With HSE06+D3, we obtain for Bi2O2(TeO3) (Aem2) a calculated minimum direct energy gap of 3.16 eV, a calculated SOC-corrected band gap of 3.08 eV, a mass density of 8.13 g/cm^3 and an energy relative to competing phases of -23 meV/atom. When Bi2O2(TeO3) (Aem2) is measured, the band gap is 3.21 eV and the density is 7.78 g/cm³ (smirnite, specific gravity).

With r2SCANh, we obtain for Bi3YSi6O18 (P3) a calculated minimum direct energy gap of 5.13 eV, a calculated SOC-corrected band gap of 4.79 eV, a mass density of 5.15 g/cm^3 and an energy relative to competing phases of 27 meV/atom.

Calculations on FeSi-type osmium monosilicide with r2SCANh yield a calculated minimum direct energy gap of 1.15 eV, a calculated SOC-corrected band gap of 0.75 eV and a mass density of 13.60 g/cm^3. Experiment gives it a band gap of 0.34 eV (cubic), a band gap of 0.34 eV (direct) and a density of 13.71 g/cm³ (FeSi type).

Calculations on Sn3Ti7O20 (Cmmm) with DFT-HSE06 yield a calculated minimum direct energy gap of 3.30 eV.

Calculations on Mg4Bi2O9 (P-3c1) with DFT-HSE06 yield a calculated minimum direct energy gap of 2.85 eV and a calculated SOC-corrected band gap of 2.87 eV.

With DFT-HSE06, we obtain for α-tristrontium phosphate (R-3m) a calculated minimum direct energy gap of 7.62 eV and a calculated SOC-corrected band gap of 7.44 eV.

Calculations on CuAlS2O8 (C2/m) with r2SCANh yield a calculated minimum direct energy gap of 4.48 eV, a mass density of 3.14 g/cm^3 and an energy relative to competing phases of 39 meV/atom.

Calculations on Er2SrSe4 (Pnma) with DFT-HSE06 (remark: 4f levels left out) yield a calculated minimum direct energy gap of 2.16 eV and a calculated SOC-corrected band gap of 2.08 eV.

Calculations on Nb2Mg2O7 (C2/m) with DFT-HSE06 yield a calculated minimum direct energy gap of 5.13 eV and a calculated SOC-corrected band gap of 4.98 eV.

With DFT-HSE06, we obtain for YSb3Te6 (R-3m) a calculated minimum direct energy gap of 1.12 eV and a calculated SOC-corrected band gap of 0.83 eV.

Calculations on β-LiAsSe2 with DFT-HSE06 yield a calculated minimum direct energy gap of 1.24 eV. Experiment gives it a band gap of 1.11 eV (powder).

With DFT-HSE06, we obtain for Ruddlesden-Popper distrontium titanate (I4/mmm) a calculated minimum direct energy gap of 3.71 eV and a calculated SOC-corrected band gap of 3.54 eV. When it is measured, the band gap is 3.46 eV (K2MgF4-type layered perovskite, powder, diffuse reflectance spectroscopy).

Calculations on NbNiLiO4 (P4_122) with DFT-HSE06 yield a calculated minimum direct energy gap of 4.76 eV, a mass density of 4.80 g/cm^3 and an energy relative to competing phases of 23 meV/atom.

Calculations on Na3VO3S (R3c) with DFT-HSE06 yield a calculated minimum direct energy gap of 4.37 eV.

Calculations on beta-chromic arsenate with DFT-HSE06 yield a calculated minimum direct energy gap of 4.38 eV and a calculated SOC-corrected band gap of 4.29 eV.

With DFT-HSE06, we obtain for In2HfF6 (P-3m1) a calculated minimum direct energy gap of 2.80 eV.

Calculations on chalcopyrite CGSe with DFT-r2SCAN yield a calculated minimum direct energy gap of 0.53 eV. Experimentally, it has a band gap of 1.63 eV (chalcopyrite, 298 K, one of two listed values).

Calculations on NaSiP (P6_3mc) with DFT-HSE06 yield a calculated minimum direct energy gap of 2.09 eV.

Calculations on Al4CdP4Se (R3m) with DFT-HSE06 yield a calculated minimum direct energy gap of 3.14 eV and a calculated SOC-corrected band gap of 2.13 eV.

With DFT-HSE06, we obtain for NaLuS2O8 (I-4) a calculated minimum direct energy gap of 7.67 eV.

With DFT-HSE06, we obtain for Be2MgAs2 (P-3m1) a calculated minimum direct energy gap of 3.15 eV and a calculated SOC-corrected band gap of 0.84 eV.

With DFT-HSE06, we obtain for ErPdSb (F-43m) (remark: 4f levels left out) a calculated minimum direct energy gap of 1.28 eV and a calculated SOC-corrected band gap of 0.36 eV. In experiments on it, the band gap is 0.28 eV (polycrystal, Arrhenius slope of high-temperature resistivity).

With DFT-HSE06, we obtain for Cu2BaO2 (I4_1/amd) a calculated minimum direct energy gap of 2.60 eV and a calculated SOC-corrected band gap of 2.57 eV.

With DFT-HSE06, we obtain for AlZnSbS (R3m) a calculated minimum direct energy gap of 0.66 eV.